Calculated properties

ordered Sn0.25Ge0.75O2 (space group Cmmm, orthorhombic) (-1.2% uniaxial strain parallel to [010]) was studied in revPBE+D3(BJ), where its directionally averaged hole effective mass (harmonic mean) equals 1.429 m_0.
A freestanding sheet of ordered MoS1.5Se0.5 (-1.5% uniaxial strain along the shortest lattice vector) was studied in DFT-r2SCAN (remark: doubtful), where its directionally averaged hole effective mass (harmonic mean) equals 0.574 m_0.
Within DFT-PBE, ordered In1.5Al0.5O3 (space group Cm, monoclinic) (remark: doubtful) is found to have a directionally averaged hole effective mass (harmonic mean) of 1.998 m_0.
Y2InGaO6 (space group P-6m2, hexagonal) (biaxially strained by +1% in the (10-10) plane, cell otherwise fixed) was studied in DFT-PBEsol, where its directionally averaged hole effective mass (harmonic mean) equals 1.178 m_0, its strain energy equals 2.573 meV per atom and its ⟨σ_∥⟩ (tension positive) equals 3.426 GPa.
alpha-tellurium(IV) oxide (-3.6% strain along the [110] axis, no transverse cell relaxation) was studied in DFT-r2SCAN, where its directionally averaged hole effective mass (harmonic mean) equals 1.777 m_0, its strain energy equals 8.540 meV per atom and its σ (uniaxial, tension positive) equals -5.062 GPa.
Within DFT-PBE, K2SnCl6 (space group Fm-3m) (remark: doubtful) is found to have a directionally averaged hole effective mass (harmonic mean) of 1.197 m_0.
A sheet of In2Te3 (on the lattice of Sb2Te3) was studied in PBEsol+D3 (remark: doubtful), where its directionally averaged hole effective mass (harmonic mean) equals 0.238 m_0.
Si5GeN8 (space group Cc) was studied in GFN1-xTB (tight binding), where its directionally averaged hole effective mass (harmonic mean) equals 2.430 m_0.
Within GFN1-xTB (tight binding), GeSi7 (space group R3m) (-2% biaxial strain in the (0001) plane) (remark: doubtful: the gap is so narrow that the bands may be inverted) is found to have a directionally averaged hole effective mass (harmonic mean) of 0.293 m_0.
MoSSe (space group P63mc, hexagonal) (-0.8% uniaxial strain parallel to [1-100]) was studied in TASK, where its directionally averaged hole effective mass (harmonic mean) equals 0.742 m_0.
Within DFT-r2SCAN, SrPbZr2O6 (space group P4/mmm, tetragonal) (in the SrCaZr2O6 lattice) (remark: doubtful) is found to have a directionally averaged hole effective mass (harmonic mean) of 1.485 m_0.
Within DFT-PBE, YScAlN3 (space group P3m1) is found to have a directionally averaged hole effective mass (harmonic mean) of 0.423 m_0.
Cs2Sn2Cl3Br3 (space group Pmm2, orthorhombic) ((001) in-plane biaxial strain of +1.2%) was studied in DFT-r2SCAN, where its directionally averaged hole effective mass (harmonic mean) equals 0.154 m_0, its strain energy equals 0.956 meV per atom and its ⟨σ_∥⟩ (tension positive) equals 0.327 GPa.
SrFe2HfO6 (space group R3) (+3% biaxial strain in the (0001) plane) was studied in mBJ (remark: doubtful), where its directionally averaged hole effective mass (harmonic mean) equals 1.773 m_0.
HfPtS4 (space group P2/m, monoclinic) was studied in DFT (LDA), where its directionally averaged hole effective mass (harmonic mean) equals 0.532 m_0, its Voigt–Reuss–Hill shear modulus equals 30.06 GPa, its E_VRH equals 74.98 GPa and its isotropic Poisson ratio (VRH) equals 0.247.
MgCdZn2O4 (space group P3m1, trigonal) was studied in DFT-PBEsol, where its directionally averaged hole effective mass (harmonic mean) equals 0.456 m_0.
Within DFT (LDA), AlTaCl8 (space group P2, monoclinic) is found to have a directionally averaged hole effective mass (harmonic mean) of 2.748 m_0.
Within optB88-vdW, TiSi2O6 (space group C222, orthorhombic) ((100) in-plane biaxial strain of -0.75%) is found to have a directionally averaged hole effective mass (harmonic mean) of 2.005 m_0, a strain energy of 0.879 meV per atom and a ⟨σ_∥⟩ (tension positive) of -1.168 GPa.
Ag2BiO3 (space group Pc, monoclinic) (under +1.12% shear between [100] and [010]) was studied in DFT-PBEsol (remark: doubtful: it relaxed to a cell whose proportions differ from the given one's by over 8%), where its directionally averaged hole effective mass (harmonic mean) equals 1.288 m_0, its strain energy equals 0.105 meV per atom and its σ_shear equals 0.217 GPa.
ordered Ga0.5Al0.5P (space group P-4m2, tetragonal) was studied in DFT-PBE, where its directionally averaged hole effective mass (harmonic mean) equals 0.279 m_0.
Within DFT (LDA), AlB2N3 (space group Cmcm, orthorhombic) (remark: doubtful) is found to have a directionally averaged hole effective mass (harmonic mean) of 1.069 m_0.
Within DFT-PBE, MgHg2ZnSe4 (space group Pmm2, orthorhombic) (remark: doubtful: the gap is so narrow that the bands may be inverted) is found to have a directionally averaged hole effective mass (harmonic mean) of 0.104 m_0.
CsRbGe2Cl6 (space group Pm, monoclinic) (+1.6% uniaxial strain parallel to [100]) was studied in revPBE+D3(BJ) (remark: doubtful), where its directionally averaged hole effective mass (harmonic mean) equals 2.432 m_0.
AlB3N2P2 (space group P3m1, trigonal) was studied in DFT (LDA), where its directionally averaged hole effective mass (harmonic mean) equals 1.119 m_0.
lithium tetrathiophosphate (Li3PS4) (space group I-42m, tetragonal) (+2% uniaxial strain parallel to [110]) was studied in DFT-PBEsol (remark: doubtful), where its directionally averaged hole effective mass (harmonic mean) equals 1.217 m_0.
AlTaO4 (space group I-4m2) was studied in DFT-PBEsol, where its directionally averaged hole effective mass (harmonic mean) equals 2.510 m_0.
Within DFT-PBEsol, Ga4Al4P3As5 (space group Pm, monoclinic) (-0.8% uniaxial strain parallel to [010]) is found to have a directionally averaged hole effective mass (harmonic mean) of 0.231 m_0, a strain energy of 0.524 meV per atom and a σ (uniaxial, tension positive) of -0.963 GPa.
Within DFT-PBE, Ba3HfTi2O9 (space group Pmm2, orthorhombic) ((100) in-plane biaxial strain of +1.2%) (remark: doubtful) is found to have a directionally averaged hole effective mass (harmonic mean) of 1.355 m_0.
lonsdaleite (carbon) (external pressure of 4 GPa) was studied in GFN1-xTB (tight binding), where its directionally averaged hole effective mass (harmonic mean) equals 0.547 m_0. Experiment gives C (diamond, Fd-3m) at ambient pressure a hole mass of 0.75 m_e (300 K, density-of-states).
La2YLuO6 (space group P3m1, trigonal) was studied in DFT (LDA), where its directionally averaged hole effective mass (harmonic mean) equals 3.568 m_0.
Within rSCAN, Li2TaNbO6 (space group C2) (+3% uniaxial strain along [001], other dimensions held) (remark: doubtful) is found to have a directionally averaged hole effective mass (harmonic mean) of 1.648 m_0.
2H-tungsten(IV) sulfide ((0001) in-plane biaxial strain of -1.5%) was studied in rVV10, where its directionally averaged hole effective mass (harmonic mean) equals 0.743 m_0, its strain energy equals 7.386 meV per atom and its ⟨σ_∥⟩ (tension positive) equals -4.342 GPa. Measurements on WS2 (single layer, P63/mmc) find a hole mass of 0.4 m_e (monolayer, film, 110 K, ARPES).